Relaxed structures from a DFT study of Ba on Dy's site in Dy2O3 (Ia-3)

They can include metastable forms and reference structures, such as a clean host or a free molecule. Learned potentials proposed many of the starting structures, and made any amorphous part.

A periodic cell (BaDy31O48, charge -1), relaxed in r2SCAN:
80
Lattice="0 0 -10.5989 0 10.5989 0 10.5989 0 0" pbc="T T T"
Ba 0.013 0.012 -10.579
Dy 5.301 -0.001 -10.594
Dy 0.001 5.297 -10.593
Dy 5.302 5.3 -10.593
Dy 7.94 7.599 -10.554
Dy 2.69 8.231 -10.561
O 3.765 1.359 -9.551
O 6.765 3.934 -9.547
O 1.505 6.612 -9.547
O 8.938 9.122 -9.337
O 1.045 3.761 -9.232
O 6.335 6.771 -9.205
O 4.32 9.097 -9.212
O 6.615 1.045 -9.09
O 9.34 1.671 -9.11
O 3.929 4.256 -9.103
O 9.22 6.282 -9.092
O 1.484 9.336 -8.921
Dy 5.277 2.639 -8.287
Dy 10.57 7.908 -8.225
Dy 2.308 5.275 -7.953
Dy 8.233 0.03 -7.904
Dy 7.599 5.278 -7.94
Dy 3.005 10.559 -7.93
Dy 10.562 2.664 -7.588
Dy 5.323 7.945 -7.591
O 1.362 1.043 -6.831
O 9.213 4.269 -6.764
O 3.936 6.331 -6.802
O 6.666 9.552 -6.757
O 4.258 1.489 -6.666
O 6.334 3.79 -6.659
O 1.048 6.763 -6.657
O 9.553 9.095 -6.611
O 9.098 1.38 -6.275
O 1.492 3.928 -6.336
O 6.81 6.664 -6.326
O 3.831 9.211 -6.324
Dy 0.001 -0.001 -5.295
Dy 5.303 0 -5.292
Dy 2.642 2.306 -5.318
Dy 7.948 3.003 -5.272
Dy 0.002 5.3 -5.292
Dy 5.302 5.299 -5.294
Dy 2.654 7.597 -5.315
Dy 7.962 8.293 -5.269
O 6.774 1.388 -4.26
O 3.792 3.934 -4.262
O 1.503 9.219 -4.311
O 9.111 6.672 -4.249
O 1.047 1.503 -3.98
O 9.554 3.835 -3.928
O 4.269 6.808 -3.929
O 6.345 9.108 -3.921
O 3.936 1.046 -3.83
O 6.666 4.267 -3.785
O 1.389 6.334 -3.82
O 9.239 9.555 -3.761
Dy 5.279 2.652 -2.997
Dy 0.04 7.939 -2.993
Dy 7.601 0.038 -2.655
Dy 2.368 10.567 -2.682
Dy 3.004 5.321 -2.648
Dy 8.295 5.324 -2.634
Dy 0.033 2.688 -2.362
Dy 5.327 7.958 -2.3
O 9.126 1.254 -1.658
O 1.382 4.317 -1.496
O 6.674 6.343 -1.483
O 1.255 8.936 -1.468
O 3.985 9.551 -1.498
O 6.285 1.502 -1.375
O 4.27 3.829 -1.382
O 9.558 6.833 -1.354
O 1.672 1.481 -1.255
O 9.097 3.982 -1.041
O 3.837 6.664 -1.041
O 6.837 9.239 -1.038
Dy 7.911 2.366 -0.024
Dy 2.665 3.003 -0.033

A periodic cell (BaDy31O48, charge +1), relaxed in r2SCAN:
80
Lattice="0 0 -10.5989 0 10.5989 0 10.5989 0 0" pbc="T T T"
Dy 10.591 5.24 -10.579
Dy 5.357 5.304 -10.595
Dy 7.974 7.66 -10.559
Dy 7.839 2.379 -10.52
Dy 2.868 8.132 -10.36
Ba 0.386 0.373 -10.16
O 1.5 6.55 -9.572
O 3.724 1.348 -9.541
O 6.779 3.917 -9.527
O 9.059 9.212 -9.431
O 1.04 3.711 -9.226
O 6.364 6.787 -9.209
O 4.405 9.079 -9.194
O 6.556 1.019 -9.112
O 3.964 4.279 -9.078
O 9.21 6.286 -9.119
O 9.257 1.747 -9.048
O 1.598 9.225 -8.897
Dy 5.263 2.642 -8.254
Dy 10.569 7.887 -8.26
Dy 8.23 0.009 -7.932
Dy 2.308 5.262 -7.922
Dy 7.61 5.277 -7.926
Dy 3.059 10.547 -7.868
Dy 5.339 7.902 -7.551
Dy 10.547 2.702 -7.526
O 1.358 1.017 -6.895
O 3.92 6.319 -6.781
O 6.665 9.537 -6.769
O 4.273 1.471 -6.655
O 6.338 3.77 -6.652
O 9.213 4.298 -6.726
O 1.044 6.761 -6.652
O 9.55 9.084 -6.681
O 9.101 1.364 -6.28
O 1.491 3.932 -6.313
O 6.795 6.621 -6.334
O 3.842 9.197 -6.285
Dy 2.672 2.324 -5.341
Dy 7.954 2.985 -5.271
Dy 0.015 5.315 -5.262
Dy 5.301 5.278 -5.284
Dy 2.637 7.592 -5.28
Dy 7.933 8.271 -5.34
Dy 5.324 10.588 -5.285
Dy 10.582 10.58 -5.332
O 6.806 1.352 -4.233
O 3.807 3.909 -4.244
O 9.102 6.684 -4.217
O 1.467 9.188 -4.221
O 1.074 1.528 -4.051
O 9.12 9.514 -3.961
O 9.575 3.817 -3.921
O 4.259 6.782 -3.915
O 6.319 9.085 -3.905
O 3.951 1.036 -3.814
O 6.687 4.25 -3.779
O 1.363 6.37 -3.764
Dy 10.467 7.989 -3.05
Dy 5.319 2.646 -2.99
Dy 2.323 0.074 -2.752
Dy 3.009 5.309 -2.654
Dy 7.593 10.513 -2.703
Dy 8.308 5.276 -2.628
Dy 0.147 2.701 -2.397
Dy 5.281 7.922 -2.288
O 9.668 0.63 -1.854
O 0.02 10.066 -1.892
O 1.392 4.322 -1.498
O 6.703 6.354 -1.495
O 6.432 1.458 -1.398
O 4.34 3.825 -1.374
O 3.674 9.447 -1.406
O 1.804 1.591 -1.311
O 9.604 6.817 -1.35
O 9.136 3.77 -1.096
O 6.722 9.222 -1.055
O 3.856 6.622 -1.013
Dy 5.256 0.028 -0.022
Dy 2.73 3.071 -0.018

A periodic cell (BaDy31O48, charge +1, atomic moments summing to 1.7 μB), relaxed in r2SCAN:
80
Lattice="0 0 -10.5989 0 10.5989 0 10.5989 0 0" pbc="T T T"
Dy 7.916 7.582 -10.585
Dy 2.718 8.218 -10.579
O 3.762 1.357 -9.563
O 6.765 3.939 -9.552
O 1.5 6.63 -9.549
O 8.947 9.132 -9.344
O 1.037 3.767 -9.244
O 6.33 6.778 -9.218
O 4.293 9.102 -9.219
O 6.622 1.052 -9.097
O 9.342 1.648 -9.13
O 3.924 4.256 -9.109
O 9.215 6.303 -9.105
O 1.465 9.343 -8.956
Dy 5.271 2.654 -8.286
Dy 10.566 7.877 -8.218
Dy 8.213 0.038 -7.88
Dy 2.314 5.272 -7.947
Dy 7.59 5.286 -7.939
Dy 3.014 10.579 -7.919
Dy 10.576 2.68 -7.588
Dy 5.31 7.935 -7.594
O 1.356 1.038 -6.836
O 9.213 4.269 -6.779
O 3.927 6.331 -6.804
O 6.658 9.549 -6.769
O 4.254 1.491 -6.676
O 6.331 3.796 -6.672
O 1.047 6.766 -6.663
O 9.543 9.097 -6.632
O 9.103 1.383 -6.302
O 1.49 3.925 -6.345
O 6.801 6.67 -6.335
O 3.82 9.214 -6.333
Dy -0.001 -0.001 -5.303
Dy 5.298 -0.001 -5.302
Dy 2.653 2.315 -5.329
Dy 7.935 3.006 -5.288
Dy 5.298 5.299 -5.302
Dy 10.598 5.299 -5.302
Dy 2.662 7.592 -5.315
Dy 7.942 8.282 -5.274
O 6.776 1.384 -4.271
O 3.796 3.928 -4.27
O 9.107 6.673 -4.258
O 1.493 9.216 -4.302
O 1.052 1.501 -3.972
O 9.549 3.833 -3.94
O 4.265 6.802 -3.932
O 6.342 9.107 -3.928
O 3.938 1.05 -3.835
O 6.669 4.267 -3.8
O 1.384 6.33 -3.825
O 9.241 9.561 -3.769
Dy 5.286 2.662 -3.008
Dy 0.02 7.918 -3.015
Dy 7.583 0.018 -2.684
Dy 3.006 5.312 -2.666
Dy 8.281 5.327 -2.656
Dy 2.384 10.561 -2.723
Dy 0.03 2.721 -2.385
Dy 5.326 7.945 -2.32
O 9.132 1.255 -1.647
O 1.381 4.295 -1.499
O 6.671 6.342 -1.494
O 1.253 8.952 -1.472
O 3.974 9.545 -1.507
O 6.304 1.496 -1.384
O 4.267 3.821 -1.386
O 9.559 6.83 -1.36
O 1.65 1.467 -1.26
O 9.095 3.968 -1.055
O 3.832 6.659 -1.053
O 6.834 9.241 -1.041
Dy 5.298 0 -0.003
Ba 10.598 0.002 -0.002
Dy 7.879 2.38 -0.025
Dy 2.682 3.017 -0.02
Dy 5.298 5.298 -0.002
Dy 10.597 5.299 -0.003

A periodic cell (BaDy31O48, atomic moments summing to 0.8 μB), relaxed in r2SCAN:
80
Lattice="0 0 -10.5989 0 10.5989 0 10.5989 0 0" pbc="T T T"
Dy 7.934 7.587 -10.569
Dy 2.705 8.224 -10.571
O 3.77 1.355 -9.559
O 6.77 3.93 -9.551
O 1.509 6.617 -9.549
O 8.95 9.122 -9.344
O 1.043 3.763 -9.239
O 6.336 6.768 -9.214
O 4.312 9.093 -9.22
O 6.623 1.045 -9.095
O 9.351 1.646 -9.125
O 3.931 4.25 -9.109
O 9.223 6.288 -9.099
O 1.476 9.34 -8.946
Dy 5.278 2.642 -8.287
Dy 10.577 7.892 -8.227
Dy 2.315 5.268 -7.953
Dy 8.229 0.027 -7.896
Dy 7.599 5.276 -7.942
Dy 3.009 10.564 -7.932
Dy 10.574 2.663 -7.593
Dy 5.321 7.936 -7.597
O 1.364 1.035 -6.831
O 9.216 4.26 -6.775
O 3.936 6.327 -6.806
O 6.666 9.545 -6.766
O 4.258 1.485 -6.674
O 6.336 3.789 -6.667
O 1.051 6.758 -6.663
O 9.553 9.091 -6.623
O 9.103 1.375 -6.292
O 1.494 3.92 -6.344
O 6.808 6.661 -6.332
O 3.829 9.21 -6.333
Dy 2.651 2.307 -5.327
Dy 7.944 2.998 -5.281
Dy 0.003 5.292 -5.3
Dy 5.302 5.294 -5.299
Dy 2.662 7.591 -5.321
Dy 7.954 8.283 -5.274
Dy 0.004 10.594 -5.299
Dy 5.304 10.596 -5.301
O 6.777 1.381 -4.266
O 3.795 3.928 -4.267
O 9.111 6.667 -4.256
O 1.503 9.213 -4.309
O 1.055 1.499 -3.976
O 9.554 3.828 -3.936
O 4.268 6.801 -3.933
O 6.346 9.104 -3.928
O 3.939 1.042 -3.833
O 6.67 4.263 -3.793
O 1.389 6.328 -3.827
O 9.242 9.553 -3.768
Dy 5.284 2.653 -3.004
Dy 0.032 7.924 -3.008
Dy 7.596 0.026 -2.669
Dy 3.006 5.312 -2.657
Dy 2.376 10.563 -2.703
Dy 8.291 5.319 -2.646
Dy 0.027 2.696 -2.372
Dy 5.33 7.948 -2.312
O 9.128 1.249 -1.654
O 1.382 4.3 -1.501
O 6.677 6.338 -1.49
O 1.256 8.941 -1.471
O 3.981 9.543 -1.505
O 6.294 1.495 -1.379
O 4.268 3.82 -1.386
O 9.563 6.828 -1.36
O 1.655 1.466 -1.255
O 9.098 3.973 -1.049
O 3.838 6.659 -1.047
O 6.837 9.234 -1.042
Dy 7.903 2.365 -0.027
Dy 2.672 3.002 -0.028
Dy 0.004 5.294 0
Dy 5.304 5.293 -0.002
Ba 0 10.592 -0.003
Dy 5.302 10.593 0

A periodic cell (BaDy31O48, charge -1), relaxed in r2SCAN with forces of up to 0.11 eV/Å left:
80
Lattice="0 0 -10.5989 0 10.5989 0 10.5989 0 0" pbc="T T T"
Dy 7.947 2.294 -10.597
Dy 5.304 5.304 -10.595
O 3.966 1.481 -9.729
O 6.807 3.919 -9.558
O 1.503 6.614 -9.571
O 9.035 9.208 -9.553
O 4.339 8.932 -9.349
O 1.22 9.38 -9.263
O 9.571 1.483 -9.234
O 1.055 3.785 -9.223
O 6.376 6.762 -9.221
O 6.692 1.031 -9.1
O 3.936 4.275 -9.103
O 9.228 6.306 -9.125
Dy 5.315 2.651 -8.301
Dy 10.559 7.906 -8.301
Ba 2.885 0.004 -7.946
Dy 8.295 0 -7.948
Dy 2.317 5.297 -7.946
Dy 7.603 5.3 -7.949
Dy 10.559 2.693 -7.597
Dy 5.317 7.949 -7.595
O 9.227 4.292 -6.773
O 3.936 6.325 -6.796
O 6.692 9.57 -6.796
O 6.378 3.837 -6.676
O 1.056 6.815 -6.676
O 9.57 9.114 -6.664
O 1.221 1.222 -6.628
O 4.343 1.668 -6.546
O 9.035 1.393 -6.344
O 1.501 3.981 -6.325
O 6.807 6.68 -6.339
O 3.964 9.117 -6.168
Dy 5.316 0.032 -5.292
Dy 10.551 0.052 -5.256
Dy 2.645 2.355 -5.262
Dy 7.941 3.013 -5.288
Dy 0.009 5.319 -5.296
Dy 5.303 5.295 -5.304
Dy 2.675 7.6 -5.281
Dy 7.947 8.305 -5.301
O 9.093 6.676 -4.258
O 1.482 9.245 -4.294
O 6.819 1.396 -4.226
O 3.814 3.949 -4.232
O 1.043 1.498 -3.862
O 9.568 3.811 -3.92
O 4.268 6.777 -3.918
O 6.359 9.111 -3.924
O 3.93 1.061 -3.77
O 6.674 4.266 -3.796
O 1.373 6.348 -3.789
O 9.211 9.55 -3.785
Dy 5.308 2.65 -2.977
Dy 0 7.954 -3.013
Dy 2.307 -0.001 -2.649
Dy 7.601 0.002 -2.649
Dy 2.999 5.299 -2.649
Dy 8.3 5.298 -2.648
Dy 10.597 2.643 -2.288
Dy 5.307 7.948 -2.321
O 9.214 1.046 -1.509
O 1.373 4.249 -1.509
O 6.675 6.333 -1.504
O 3.931 9.539 -1.527
O 6.359 1.487 -1.373
O 4.268 3.821 -1.38
O 9.567 6.789 -1.38
O 1.042 9.099 -1.439
O 3.813 6.649 -1.065
O 6.821 9.203 -1.074
O 1.482 1.355 -1.006
O 9.094 3.922 -1.04
Dy 2.675 2.997 -0.016
Dy 0.008 5.282 -0.004
Dy 7.941 7.585 -0.009
Dy 2.641 8.244 -0.039
Dy 10.557 10.545 -0.039
Dy 5.317 10.566 -0.006

A periodic cell (BaDy31O48, charge +1), relaxed in r2SCAN with forces of up to 0.30 eV/Å left:
80
Lattice="0 0 -10.5989 0 10.5989 0 10.5989 0 0" pbc="T T T"
Dy 5.333 5.302 -10.591
O 3.982 1.493 -9.759
O 6.804 3.934 -9.559
O 9.085 9.2 -9.586
O 1.487 6.812 -9.5
O 4.322 8.924 -9.359
O 9.481 1.57 -9.285
O 1.045 3.84 -9.245
O 6.383 6.771 -9.216
O 6.692 1.027 -9.093
O 3.929 4.294 -9.113
O 9.239 6.318 -9.097
O 0.71 10.123 -8.513
Dy 5.333 2.674 -8.313
Dy 10.491 7.884 -8.202
Ba 3.093 0.001 -7.95
Dy 8.331 0 -7.948
Dy 2.312 5.299 -7.948
Dy 7.605 5.299 -7.948
Dy 10.491 2.715 -7.695
Dy 5.332 7.925 -7.584
O 0.711 0.472 -7.384
O 9.24 4.281 -6.801
O 3.928 6.305 -6.784
O 6.692 9.572 -6.804
O 6.383 3.83 -6.681
O 1.045 6.757 -6.652
O 9.48 9.029 -6.612
O 4.325 1.677 -6.536
O 1.487 3.786 -6.396
O 9.087 1.4 -6.31
O 6.803 6.665 -6.339
O 3.982 9.106 -6.138
Dy 5.363 0.018 -5.274
Dy 7.949 3.002 -5.29
Dy 0.017 5.276 -5.277
Dy 5.332 5.297 -5.306
Dy 2.689 7.583 -5.268
Dy 7.925 8.251 -5.274
Dy 2.778 2.42 -5.178
Dy 10.498 10.536 -5.234
O 6.841 1.39 -4.218
O 3.835 3.951 -4.219
O 9.141 6.658 -4.247
O 1.484 9.224 -4.24
O 1.067 1.49 -4.027
O 9.567 3.802 -3.928
O 4.284 6.766 -3.917
O 6.376 9.125 -3.917
O 6.687 4.266 -3.793
O 1.386 6.329 -3.78
O 9.238 9.523 -3.773
O 3.958 1.076 -3.739
Dy 0.022 7.926 -2.965
Dy 5.358 2.655 -2.948
Dy 2.33 0 -2.649
Dy 7.625 0 -2.649
Dy 3.017 5.3 -2.649
Dy 8.307 5.299 -2.649
Dy 0.022 2.673 -2.333
Dy 5.358 7.944 -2.35
O 3.959 9.523 -1.559
O 9.238 1.076 -1.526
O 1.387 4.27 -1.518
O 6.687 6.333 -1.506
O 6.376 1.474 -1.381
O 4.285 3.834 -1.381
O 9.567 6.796 -1.369
O 1.068 9.108 -1.271
O 1.484 1.375 -1.057
O 9.141 3.94 -1.051
O 3.836 6.648 -1.079
O 6.841 9.209 -1.08
Dy 10.497 0.062 -0.065
Dy 2.777 8.178 -0.119
Dy 7.925 2.347 -0.024
Dy 2.689 3.017 -0.031
Dy 0.017 5.322 -0.021
Dy 7.949 7.597 -0.008
Dy 5.363 10.581 -0.024

A periodic cell (BaDy31O48, charge +3, atomic moments summing to 1.7 μB), relaxed in r2SCAN with forces of up to 0.52 eV/Å left:
80
Lattice="0 0 -10.5989 0 10.5989 0 10.5989 0 0" pbc="T T T"
O 3.981 1.487 -9.757
O 6.798 3.939 -9.558
O 9.135 9.206 -9.564
O 1.477 6.827 -9.485
O 9.475 1.561 -9.292
O 1.055 3.852 -9.253
O 4.294 8.944 -9.332
O 6.369 6.789 -9.223
O 6.678 1.03 -9.099
O 3.931 4.287 -9.111
O 9.223 6.304 -9.097
O 0.691 10.137 -8.493
Dy 5.346 2.691 -8.312
Dy 10.472 7.829 -8.179
Dy 8.315 -0.001 -7.945
Dy 2.305 5.301 -7.947
Dy 7.595 5.3 -7.947
Ba 3.123 10.593 -7.947
Dy 10.467 2.771 -7.713
Dy 5.352 7.913 -7.58
O 0.691 0.463 -7.413
O 9.222 4.296 -6.798
O 3.932 6.31 -6.781
O 6.683 9.572 -6.8
O 6.365 3.807 -6.67
O 4.288 1.654 -6.567
O 1.054 6.747 -6.642
O 9.484 9.04 -6.604
O 1.476 3.772 -6.414
O 9.144 1.396 -6.334
O 6.802 6.658 -6.339
O 3.977 9.102 -6.147
Dy 5.372 0.02 -5.254
Dy 7.959 3 -5.284
Dy 0.021 5.272 -5.266
Dy 5.339 5.297 -5.287
Dy 2.669 7.57 -5.252
Dy 7.931 8.238 -5.264
Dy 2.753 2.424 -5.172
Dy 10.486 10.521 -5.187
O 6.851 1.387 -4.236
O 3.835 3.947 -4.22
O 9.15 6.654 -4.245
O 1.494 9.228 -4.248
O 1.069 1.483 -4.019
O 9.57 3.797 -3.929
O 4.288 6.769 -3.921
O 6.377 9.125 -3.918
O 3.963 1.077 -3.757
O 6.699 4.256 -3.8
O 1.39 6.324 -3.774
O 9.239 9.512 -3.752
Dy 0.027 7.914 -2.955
Dy 5.355 2.656 -2.95
Dy 7.622 0.002 -2.655
Dy 2.349 -0.001 -2.646
Dy 3.023 5.3 -2.649
Dy 8.311 5.303 -2.65
Dy 5.355 7.941 -2.352
Dy 0.028 2.684 -2.341
O 9.239 1.088 -1.551
O 1.391 4.272 -1.516
O 6.698 6.345 -1.499
O 3.966 9.521 -1.542
O 6.376 1.473 -1.383
O 4.288 3.832 -1.378
O 9.57 6.799 -1.367
O 1.07 9.117 -1.274
O 9.148 3.945 -1.054
O 3.835 6.653 -1.076
O 6.855 9.209 -1.07
O 1.494 1.374 -1.043
Dy 10.48 0.072 -0.116
Dy 2.753 8.175 -0.125
Dy 5.379 10.573 -0.051
Dy 7.927 2.364 -0.037
Dy 2.675 3.034 -0.045
Dy 0.018 5.331 -0.029
Dy 5.335 5.303 -0.009
Dy 7.961 7.592 -0.013

A periodic cell (BaDy31O48, atomic moments summing to 0.9 μB), relaxed in r2SCAN:
80
Lattice="0 0 -10.5989 0 10.5989 0 10.5989 0 0" pbc="T T T"
O 3.964 1.485 -9.734
O 6.807 3.927 -9.562
O 1.492 6.634 -9.569
O 9.061 9.213 -9.556
O 4.309 8.96 -9.322
O 1.244 9.414 -9.256
O 9.571 1.487 -9.234
O 1.052 3.789 -9.221
O 6.362 6.782 -9.222
O 6.697 1.034 -9.106
O 3.934 4.282 -9.109
O 9.22 6.315 -9.113
Dy 5.319 2.663 -8.333
Dy 10.559 7.903 -8.29
Ba 2.901 0.004 -7.948
Dy 8.297 -0.001 -7.948
Dy 2.315 5.299 -7.948
Dy 7.6 5.298 -7.948
Dy 10.559 2.697 -7.603
Dy 5.319 7.934 -7.572
O 9.218 4.285 -6.781
O 3.933 6.319 -6.789
O 6.694 9.563 -6.792
O 6.358 3.817 -6.676
O 1.052 6.809 -6.676
O 9.572 9.111 -6.662
O 1.238 1.188 -6.636
O 4.312 1.643 -6.578
O 9.055 1.385 -6.343
O 1.493 3.968 -6.328
O 6.806 6.67 -6.336
O 3.962 9.114 -6.164
Dy 5.329 0.004 -5.278
Dy 10.548 0.026 -5.251
Dy 7.943 3.005 -5.288
Dy 0.004 5.315 -5.296
Dy 5.299 5.294 -5.296
Dy 2.671 7.593 -5.279
Dy 7.952 8.294 -5.299
Dy 2.631 2.363 -5.24
O 9.096 6.673 -4.252
O 1.484 9.239 -4.271
O 6.818 1.387 -4.23
O 3.814 3.942 -4.234
O 1.044 1.504 -3.876
O 9.565 3.807 -3.925
O 4.268 6.774 -3.915
O 6.365 9.106 -3.924
O 3.933 1.061 -3.782
O 6.676 4.26 -3.798
O 1.371 6.343 -3.791
O 9.216 9.546 -3.785
Dy 5.312 2.655 -2.976
Dy 10.595 7.939 -3.005
Dy 2.315 0.001 -2.648
Dy 7.607 0 -2.649
Dy 2.998 5.299 -2.649
Dy 8.294 5.298 -2.649
Dy 10.597 2.66 -2.292
Dy 5.314 7.943 -2.323
O 9.217 1.054 -1.514
O 1.372 4.257 -1.506
O 6.678 6.338 -1.501
O 3.934 9.537 -1.52
O 6.364 1.491 -1.376
O 4.268 3.824 -1.383
O 9.566 6.791 -1.371
O 1.045 9.096 -1.419
O 3.815 6.657 -1.065
O 6.819 9.21 -1.068
O 1.485 1.36 -1.024
O 9.096 3.926 -1.044
Dy 2.637 8.236 -0.058
Dy 7.952 2.304 0
Dy 2.671 3.005 -0.019
Dy 0.005 5.281 -0.002
Dy 5.301 5.306 -0.002
Dy 7.942 7.594 -0.009
Dy 5.328 10.591 -0.019
Dy 10.548 10.578 -0.048

A periodic cell (BaDy31O48, charge +2, atomic moments summing to 0.9 μB), relaxed in r2SCAN with forces of up to 0.55 eV/Å left:
80
Lattice="0 0 -10.5989 0 10.5989 0 10.5989 0 0" pbc="T T T"
Dy 5.33 5.303 -10.597
O 3.977 1.489 -9.754
O 6.8 3.938 -9.562
O 9.137 9.204 -9.565
O 1.481 6.822 -9.491
O 9.491 1.562 -9.294
O 1.051 3.853 -9.253
O 4.281 8.95 -9.327
O 6.366 6.794 -9.221
O 6.695 1.028 -9.099
O 3.931 4.296 -9.122
O 9.222 6.306 -9.095
O 0.699 10.124 -8.489
Dy 5.334 2.681 -8.333
Dy 10.478 7.832 -8.181
Ba 3.104 0.001 -7.947
Dy 8.32 0.001 -7.948
Dy 2.321 5.299 -7.948
Dy 7.589 5.3 -7.949
Dy 10.478 2.765 -7.713
Dy 5.334 7.918 -7.563
O 0.697 0.467 -7.41
O 9.222 4.294 -6.805
O 3.93 6.305 -6.775
O 6.695 9.571 -6.797
O 6.366 3.806 -6.675
O 4.285 1.651 -6.569
O 1.051 6.745 -6.644
O 9.49 9.036 -6.603
O 1.481 3.777 -6.404
O 9.141 1.398 -6.334
O 6.8 6.661 -6.336
O 3.976 9.111 -6.142
Dy 7.952 3.001 -5.286
Dy 0.02 5.276 -5.269
Dy 5.329 5.295 -5.3
Dy 2.689 7.581 -5.263
Dy 7.931 8.242 -5.27
Dy 5.364 10.596 -5.258
Dy 2.76 2.425 -5.169
Dy 10.495 10.518 -5.191
O 6.852 1.384 -4.235
O 3.834 3.947 -4.22
O 9.146 6.654 -4.245
O 1.485 9.224 -4.237
O 1.073 1.489 -4.021
O 9.567 3.8 -3.933
O 4.289 6.766 -3.914
O 6.379 9.121 -3.915
O 3.965 1.079 -3.751
O 6.696 4.255 -3.801
O 1.389 6.324 -3.78
O 9.236 9.515 -3.756
Dy 0.026 7.914 -2.959
Dy 5.358 2.656 -2.949
Dy 2.343 0 -2.65
Dy 7.621 0 -2.649
Dy 3.021 5.299 -2.649
Dy 8.308 5.299 -2.649
Dy 0.025 2.684 -2.339
Dy 5.359 7.943 -2.35
O 9.235 1.084 -1.541
O 1.388 4.274 -1.518
O 6.697 6.344 -1.498
O 3.965 9.519 -1.547
O 6.378 1.477 -1.383
O 4.289 3.832 -1.383
O 9.566 6.799 -1.366
O 1.074 9.11 -1.277
O 1.485 1.375 -1.062
O 9.146 3.944 -1.053
O 3.835 6.652 -1.078
O 6.851 9.215 -1.063
Dy 10.494 0.081 -0.107
Dy 2.759 8.172 -0.13
Dy 5.364 0.003 -0.039
Dy 7.931 2.356 -0.027
Dy 2.689 3.018 -0.035
Dy 0.019 5.322 -0.029
Dy 7.953 7.598 -0.011

A periodic cell (BaDy31O48, charge +1), relaxed in r2SCAN with forces of up to 0.26 eV/Å left:
80
Lattice="0 0 -10.5989 0 10.5989 0 10.5989 0 0" pbc="T T T"
Dy 7.871 2.359 -10.584
Dy 2.708 3.093 -10.594
Dy 5.322 5.321 -10.595
Dy 5.308 10.582 -10.569
Dy 10.573 5.327 -10.544
Dy 7.959 7.636 -10.539
Dy 2.71 8.206 -10.524
O 3.625 1.329 -9.639
O 6.743 3.942 -9.524
O 1.493 6.614 -9.531
O 9.034 9.198 -9.404
O 1.044 3.742 -9.222
O 3.885 4.239 -9.152
O 6.341 6.79 -9.204
O 4.299 9.117 -9.171
O 6.592 1.058 -9.066
O 9.364 1.669 -9.117
O 9.214 6.323 -9.066
O 1.475 9.378 -8.924
Dy 5.272 2.663 -8.291
Dy 10.581 7.935 -8.239
Dy 8.259 0.044 -7.932
Dy 2.285 5.267 -7.931
Dy 7.598 5.289 -7.936
Dy 2.984 10.548 -7.891
Dy 10.57 2.649 -7.553
Dy 5.322 7.941 -7.585
O 9.212 4.249 -6.777
O 3.933 6.304 -6.817
O 6.696 9.535 -6.787
O 4.253 1.513 -6.688
O 6.303 3.791 -6.669
O 1.036 6.747 -6.676
O 1.369 1.045 -6.635
O 9.565 9.114 -6.599
O 9.11 1.369 -6.257
O 1.494 3.911 -6.301
O 6.806 6.658 -6.312
O 3.84 9.211 -6.292
Dy 2.656 7.547 -5.352
Dy 5.364 0.011 -5.335
Dy 2.742 2.325 -5.308
Dy 7.912 3.003 -5.297
Dy 5.301 5.303 -5.282
Dy 10.584 5.318 -5.314
Dy 7.937 8.283 -5.269
Dy 10.529 10.521 -5.291
O 1.474 9.162 -4.374
O 6.792 1.393 -4.247
O 3.809 3.935 -4.237
O 9.102 6.68 -4.245
O 9.52 3.841 -3.954
O 3.981 1.015 -3.869
O 4.245 6.81 -3.917
O 6.342 9.111 -3.926
O 6.661 4.27 -3.785
O 1.372 6.308 -3.822
O 9.239 9.552 -3.729
O 1.216 1.536 -3.571
Dy 5.295 2.647 -2.98
Dy 0.022 7.906 -2.978
Dy 2.577 10.234 -2.837
Dy 7.589 0.036 -2.635
Dy 2.989 5.321 -2.638
Dy 8.241 5.379 -2.645
Dy 10.406 2.879 -2.292
Dy 5.363 7.923 -2.3
O 1.604 1.458 -2.083
O 9.094 1.292 -1.625
O 6.684 6.359 -1.461
O 1.319 8.917 -1.49
O 4.036 9.482 -1.455
O 4.265 3.836 -1.375
O 1.348 4.282 -1.444
O 6.262 1.491 -1.348
O 9.558 6.841 -1.339
O 9.019 4.041 -1.015
O 3.838 6.651 -1.034
O 6.835 9.244 -1.022
Ba 0.115 0.09 -0.043
